First-principles data

Compound & Symmetry & Case & measured & Method & Remark & Result \\
\hline
Zr₂TaFe (110) surface & P4mm & 4.4 Å film & - & PET-OMat-S (machine-learned potential) & - & surface energy σ 1.46 J/m² \\
HfSe₂ & R3̄m & sheet, 1 layer & - & SCAN & - & E_vac − E_VBM 5.85 eV \\
YNi3AlTl & Imma & - & - & PET-OMat-S (machine-learned potential) & - & bulk elastic modulus 113 GPa \\
Hf3Ti2C2N3 & R-3m & neutral Ti-on-Hf antisite (next to 6 C), 40-atom cell, from the pure elements & - & r2SCAN+rVV10 & - & formation energy 0.19 eV \\
Ru₂CoNi₂Al₃ & R3m & neutral Ru monovacancy (8-fold site), 32-atom cell, from the pure elements & - & HSE06 & doubtful: it includes the strain energy of another functional's geometry & formation energy 0.83 eV \\
Si5C7 & Pmm2 & - & - & r2SCAN+SOC & - & density of states within about 0.4 eV of the Fermi energy 0.109 states/eV per atom \\
ZnSnAsSb & Cc & - & - & AM05 & - & atomic volume 28.8 Å^3/atom \\
La₂Pt₆Pd₂P & Cm & neutral Pt monovacancy (6-fold site), 33-atom cell, from the pure elements & - & HSE06 & doubtful: it includes the strain energy of another functional's geometry & formation energy 1.30 eV \\
LaZnAl (110) surface & C2/m & 3.9 Å film & - & r2SCAN & - & surface energy σ 1.27 J/m² \\
stannite Cu₂HgSnTe₄ & - & Lu dopant on a Sn site, 1 in 4 & - & GAM & - & substitution energy E_sub -0.71 eV \\
ordered InP₀.₈As₀.₂ (112̄0) surface & R3̄m & 5.8 Å film & - & HSE06 & - & density of states within about 0.2 eV of the Fermi energy 0.463 states/eV per atom \\
Ni₅Al (101̄0) surface & P6̄2m & 11.2 Å film & - & HISS & doubtful & WF 4.18 eV \\
Te₄O₉ & R3̄ & Mg dopant on a Te site (6-fold site), 1 in 8 & - & PBEsol+SOC & doubtful: the moment doesn't fit the electron count, so bands are partly filled on this k-mesh & theoretical largest spacing between adjacent energy levels near the Fermi level 2.093 eV; theoretical highest occupied to lowest unoccupied eigenvalue gap 0.000 eV \\
K₂AlF₆ & P3̄m1 & - & - & HSE06 & doubtful: a missing or small moment may come from starting with too little spin, or none & density of states within about 0.2 eV of the Fermi energy 0.982 states/eV per atom \\
D019 Ti₃In & - & Cu dopant on an In site, 25% Cu & - & HSE06 & - & density of states within about 0.4 eV of the Fermi energy 0.847 states/eV per atom \\
palmierite-type Sr₃V₂O₈ & - & - & volume = 14.10 Å³/atom (diffraction) & HSE06 & - & atomic volume 14.2 Å^3/atom \\
W₃ReSe₈ & Imm2 & S dopant on a Se site (site 4 of 4), 1 in 16 & - & HSE06 & - & density of states within about 0.4 eV of the Fermi energy 0.118 states/eV per atom \\
Fr₃CsH₄O₄ & P1 & - & - & PBEsol & doubtful & reciprocal of the direction-averaged inverse hole effective mass 2.354 m0 \\
In5As2Sb3 & Cm & (010) surface, 4.5 Å film & bulk InAs0.4Sb0.6 (alloy, F-43m): optical gap = 0.1 eV (298 K, approximate composition of gap minimum; may be raised by Moss-Burstein shift, optical absorption) & HSE12 & - & theoretical E_g^dir 2.224 eV \\
Ti₂Mo₂N₃ (100) surface & I4/mmm & 8.4 Å film & - & HSE06 & - & WF 3.22 eV \\
Cd3Zn3S4Se2 & P-4m2 & neutral Zn vacancy (next to 2 S and 2 Se), 24-atom cell & - & HSEsol & doubtful: the moment doesn't fit the electron count, so bands are partly filled on this k-mesh & theoretical largest spacing between adjacent energy levels near the Fermi level 1.358 eV; theoretical highest occupied to lowest unoccupied eigenvalue gap 0.000 eV; total spin moment per cell 1.5 μ_B; max. atomic spin moment m_s 0.392 μ_B \\
Sr₂TaRuO₆ & Fm3̄m & - & - & r2SCAN & - & density of states within about 0.4 eV of the Fermi energy 0.286 states/eV per atom; spin polarization ratio near the Fermi energy -81.22 %; max. atomic spin moment m_s 0.779 μ_B \\
SiSbSe3 & R-3 & sheet, 1 layer & - & HSE06+D3 & - & mean distance to the closest neighbouring atom 2.404 angstrom; distance between the outermost atomic planes 3.660 angstrom; a 6.673 angstrom \\
ordered InSb₀.₂₅P₀.₇₅ & P4̄3m & - & - & PBEsol & - & G_VRH 27.11 GPa; polycrystalline Young's modulus (Hill) 70.39 GPa; frequency of the highest optical mode at Γ in the computed cell 295.4 cm⁻¹; ΔE_mix vs. F4̄3m InP and F4̄3m InSb 41.50 meV per atom; isotropic Poisson ratio (VRH) 0.298; empirically estimated Vickers hardness 4.093 GPa \\
RhPt₅Pd₄ (110) surface & P4/mmm & 3.9 Å film & - & HSE06 & - & theoretical E_gap 0.00 eV \\
HgTeO₃ & P1̄ & Ga dopant on a Hg site (5-fold site), 1 in 8 & - & SOGGA & - & total spin moment per cell 0.974 μ_B; max. atomic spin moment m_s 0.166 μ_B \\
Sb₄Te₃SeBr₄ & P3m1 & - & - & HSE06+D3 & - & elastic stiffness coefficient c44 6.61 GPa; ΔE_mix vs. P3m1 SbTeBr and P3m1 SbSeBr 2.641 meV per atom; isotropic Poisson ratio (VRH) 0.245 \\
wurtz-stannite MgCu₂SiS₄ & - & - & band gap = 3.2 eV (powder, UV/Vis/NIR diffuse reflectance) & sX-LDA & - & theoretical largest spacing between adjacent energy levels near the Fermi level 3.012 eV; theoretical highest occupied to lowest unoccupied eigenvalue gap 3.012 eV \\
Ti₅Nb (010) surface & Amm2 & 6.5 Å film & - & HSE06 & doubtful: it includes the strain energy of another functional's geometry & surface energy σ 2.05 J/m² \\
Ti₃SiCN & P3̄m1 & neutral N monovacancy, 48-atom cell, from the pure elements & - & PET-OMat-S (machine-learned potential) & - & formation energy 3.39 eV \\
Ti₂Au₃ & I4/mmm & - & - & r2SCAN-L & - & theoretical E_gap 0.00 eV \\
ordered InP₀.₄Sb₀.₆ & Cm & Pb dopant on an In site (site 3 of 5), 1 in 15 & - & HSE06 & - & theoretical highest occupied to lowest unoccupied eigenvalue gap 0.000 eV \\